First-principles data

InAl2NAs2(010) surface (space group Cm), film thickness 7.5 Å
functional: r2SCAN+D3(BJ)
ionization energy: 5.26 eV

CsAuTe2Se (space group C2/c), (100) surface, 9.7 Å film
functional: hybrid DFT (HSE06)
calculated VBM–CBM gap: 0.96 eV

TaW4MoN6 (space group P3m1), As-for-N substitution (As_N) (site 2 of 6), 1 out of 24
functional: SCAN+rVV10
density of states N(E) averaged over approximately E_F ± 0.4 eV: 0.525 states/eV per atom

BaBi2Al2O7 (space group R32), Ge substituting for Bi, 1 in 8
functional: hybrid DFT (HSE06)
calculated largest spacing between adjacent energy levels near the Fermi level: 2.321 eV
calculated electronic gap between occupied and empty levels: 2.321 eV
total spin moment m_s of the cell: 1 μB
maximum atom-resolved spin moment: 0.123 μB

Ag2Zn8Ga (space group C2/m)
functional: DFT (r2SCAN)
density of states N(E) averaged over approximately E_F ± 0.4 eV: 0.267 states/eV per atom

Y2C2Se (space group P-1), B-for-C substitution (B_C) (site 2 of 2), 1 out of 12
functional: DFT (LDA)
density of states N(E) averaged over approximately E_F ± 0.4 eV: 0.284 states/eV per atom

MoWRh6Al4 (space group I4/mmm)
functional: DFT (r2SCAN)
D_calc: 10.21 g cm⁻³
mean NN distance: 2.586 Å
cell length a: 4.054 Å
cell length c: 19.90 Å
mean interatomic distance between tungsten and its 12 nearest neighbouring atoms: 2.792 Å
mean interatomic distance between molybdenum and its 12 nearest neighbouring atoms: 2.792 Å

Al3NP2 (space group P-4m2), neutral N-on-P antisite (N_P) (site 1 of 3), 48 atoms per supercell
functional: B3LYP
calculated largest spacing between adjacent energy levels near the Fermi level: 1.653 eV
calculated electronic gap between occupied and empty levels: 1.653 eV

La2AgF8 (space group C2/m)
functional: DFT (r2SCAN)
shortest interatomic contact: 2.092 Å

Y2Fe2CSi2 (space group C2/m)
functional: DFT (r2SCAN)
density of states N(E) averaged over approximately E_F ± 0.4 eV: 0.439 states/eV per atom

Sc3InAl4N8 (space group Pm)
functional: hybrid DFT (HSE06)
calculated largest spacing between adjacent energy levels near the Fermi level: 3.931 eV
calculated electronic gap between occupied and empty levels: 3.931 eV

Sc4HfNi5 (space group P4/mmm)
functional: DFT-PBEsol
remark: without LO-TO splitting
top zone-centre optical mode: 263 1/cm

NiPtAl2O8 (space group Pmmm)
functional: DFT (r2SCAN)
D_calc: 6.388 g cm⁻³
mean NN distance: 1.874 Å
cell length a: 2.932 Å
b: 6.202 Å
cell length c: 6.228 Å
mean interatomic distance between platinum and its 6 nearest neighbouring atoms: 1.937 Å

Li4SeO5(001) surface (space group C2/c), film thickness 11.6 Å
functional: DFT-PBEsol
calculated VBM–CBM gap: 2.67 eV

IrSn2, (311) thin film, ~8 Å thick, outermost Sn replaced by Pb
functional: BEEF-vdW
density of states N(E) averaged over approximately E_F ± 0.2 eV: 0.646 states/eV per atom

Bi4Ta2O11 (space group P-1), Cd substituting for Bi (site 3 of 4), 1 in 8
functional: hybrid DFT (HSE06)
substitutional energy: 1.10 eV

MnFeAs (space group F-43m), Zn substituting for Mn, 1 in 8
functional: DFT (r2SCAN)
remark: doubtful
density of states N(E) averaged over approximately E_F ± 0.4 eV: 0.487 states/eV per atom
degree of spin polarisation around E_F: 85.36 %
total spin moment m_s of the cell: 11.04 μB
maximum atom-resolved spin moment: 3.678 μB

CdSnAsSb (space group R3m)
functional: DFT-PBEsol
minimum optical phonon frequency ω_min at the Γ point (imaginary modes negative): 35.14 1/cm

SrInB2O6 (space group R-3), Cd substituting for In, 1 in 4
functional: vdW-DF-C09
remark: doubtful: it includes the strain energy of another functional's geometry
substitutional energy: 2.82 eV

TiCrIr6 (space group P-6m2), neutral Cr-on-Ir antisite (Cr_Ir) (site 1 of 2), 24 atoms per supercell
functional: DFT (r2SCAN)
remark: doubtful: the cells may be in different spin or electronic states, so their differences needn't come from the stated change
density of states N(E) averaged over approximately E_F ± 0.4 eV: 0.647 states/eV per atom
total spin moment m_s of the cell: 4.71 μB

ZrRhPdAl (space group I-4m2), neutral Zr-on-Rh antisite (Zr_Rh), 32 atoms per supercell
functional: DFT (r2SCAN)
remark: doubtful: the average over energy may be far from the value at the Fermi level itself, and can even change the other way
density of states N(E) averaged over approximately E_F ± 0.4 eV: 0.520 states/eV per atom

delafossite copper indium oxide (space group R-3m), Zn-for-In substitution (Zn_In), 1 out of 7
functional: hybrid DFT (HSE06)
calculated largest spacing between adjacent energy levels near the Fermi level: 1.205 eV
calculated electronic gap between occupied and empty levels: 0.000 eV
total spin moment m_s of the cell: 1 μB
maximum atom-resolved spin moment: 0.187 μB

barium molybdate (space group P21/m)
functional: PET-MAD-S 1.6 (machine-learned potential)
remark: without LO-TO splitting
top zone-centre optical mode: 903 1/cm
experiment: BaMoO4 (I41/a): highest zone-centre phonon = 892 cm⁻¹ (spontaneous Raman)

KScS2 (space group R-3m), As-for-S substitution (As_S), 1 out of 14
functional: vdW-DF
total spin moment m_s of the cell: 0.993 μB
maximum atom-resolved spin moment: 0.507 μB

Ti4TaRu3Al2 (space group P4mm), neutral Ti vacancy (V_Ti) (site 4 of 4), 40-atom supercell, referenced to the pure elements
functional: r2SCAN+rVV10
energy of formation: 1.30 eV

rhodium trifluoride (space group Fd-3m), neutral F vacancy (V_F), 32 atoms per supercell
functional: DFT (r2SCAN)
mean outward displacement of first-shell atoms from the defect site: -0.040 Å
maximum host-atom displacement: 0.062 Å

ZrIrP (space group Pnma)
functional: DFT-PBEsol
B_0: 239 GPa

molybdenum dioxide, (111) thin film, ≈8-Å-thick layer
functional: DFT-PBEsol
maximum atom-resolved spin moment: 1.382 μB

cobalt trichloride (space group R-3), 2D sheet, 1L
functional: rev-vdW-DF2
conduction band minimum below the vacuum level: 5.53 eV

Ba4IrS6 (space group R-3c)
functional: LAK
E_form: -1.82 eV atom⁻¹

Cs3IrO4 (space group I4/mmm)
functional: HLE17
maximum atom-resolved spin moment: 0.918 μB

Hf2AlN MAX phase, neutral H interstitial defect (H_i), 32-atom supercell, referenced to the pure elements
functional: hybrid DFT (HSE06)
remark: doubtful: it includes the strain energy of another functional's geometry
energy of formation: -0.02 eV